Simulation summary

GeSiC [Cm], (010) surface, 6.6 Å film / optB88-vdW (remark: doubtful: it includes the strain energy of another functional's geometry) / E_surf: 1.29 J/m2
Au7Bi [Fm-3m, #225], H_i^0, 32-atom cell, Au-rich / vdW-DF2 (remark: doubtful: it includes the strain energy of another functional's geometry) / energy of formation: 1.41 eV
Au2Al [Pnma], (001) surface, 13.3 Å film / MS-B86bl / work function φ: 4.75 eV
Pd3As2 [Ibam, #72] / PET-MAD-S 1.6 (machine-learned potential) (remark: without LO-TO splitting) / highest optical phonon frequency at Γ: 319 1/cm
AuCu7Sn8 [P-3m1], neutral Cu vacancy (site 2 of 4), 48-atom cell, from the pure elements / HSE06 (remark: doubtful: it includes the strain energy of another functional's geometry) / energy of formation: 0.51 eV
YPt2GaSi (100) surface [P4/nmm, #129], 4.1 Å film / r²SCAN / work function φ: 4.08 eV
InAl4P4As (11-20) surface [R3m, #160], 7.9 Å film / PBEsol+D3(BJ) / computed minimum direct energy gap: 1.497 eV
Sn2Ge9Si [P3m1, #156], Sb_Ge (site 7 of 9), 1 in 36 / LDA (remark: doubtful: it includes the strain energy of another functional's geometry) / substitution energy E_sub: 0.46 eV
osmium(IV) chloride (OsCl4) [Cmmm, #65], Va_Cl^0 (2-fold site), 30-atom cell, Os-rich / r2SCAN+D3(BJ) / energy of formation: 2.30 eV
Pt8AgPd3Ge4 [Cm, #8] / PET-OMAD-S (machine-learned potential) / compression modulus: 184 GPa
Zr2TaC2N (11-20) surface [P3m1, #156], 4.8 Å film / MS-PBEl / density of states within about 0.2 eV of the Fermi energy: 0.367 states/eV per atom
Mg2TeSe [P4/mmm, #123] / PBEsol / volume per atom: 23.1 Å3/atom
Sr2ZrTaO6 [Fm-3m, #225] / MACE-MPA-0 (machine-learned potential) / volume per atom: 14.0 Å3/atom
rock-salt magnesium selenide [Fm-3m, #225], Re_Mg, 1 in 16 / r²SCAN / substitution energy E_sub: 5.83 eV
Sn4Ge3Si3 [Imm2, #44] / SevenNet-0 (machine-learned potential) / compression modulus: 50 GPa
Tl2Se2O5 [P1, #1], Va_Tl^0 (5-fold site), 27-atom cell, from the pure elements / LDA (remark: doubtful: it includes the strain energy of another functional's geometry) / energy of formation: 2.27 eV
YRuSi [P4/nmm, #129] / vdW-DF-cx / density of states within about 0.4 eV of the Fermi energy: 0.647 states/eV per atom
AsP [P21/m], sheet, 4 layers / r2SCAN+D4 / CBM depth below vacuum: 4.43 eV
Sn2S3 [P21/m] / HSE06 / computed bandgap energy: 0.95 eV; vs experiment: Sn2S3 (Pnma): band gap 1.15 eV (powder, optical measurement)
Sr4Cu2Al3 (010) surface [C2/m, #12], 4.0 Å film / optPBE-vdW / density of states within about 0.2 eV of the Fermi energy: 0.837 states/eV per atom
HfZr2Cr2N5 [C2/m], (100) surface, 10.4 Å film / HSE06 (remark: doubtful: the result may have an error that comes from the set-up or the analysis) / largest local magnetic moment (spin contribution): 2.976 μB
TaSn2Se6, Va_Se^0 (next to 3 Sn) in a sheet, 27-atom cell / r²SCAN / work function φ: 5.32 eV
VTiTaO6 [P42nm, #102] / r2SCAN+D3(BJ) / largest local magnetic moment (spin contribution): 1.572 μB
In2GaAlTe4 (100) surface [I-42m, #121], 4.1 Å film / r2SCAN+SOC (remark: doubtful: it includes the strain energy of another functional's geometry) / E_surf: 0.22 J/m2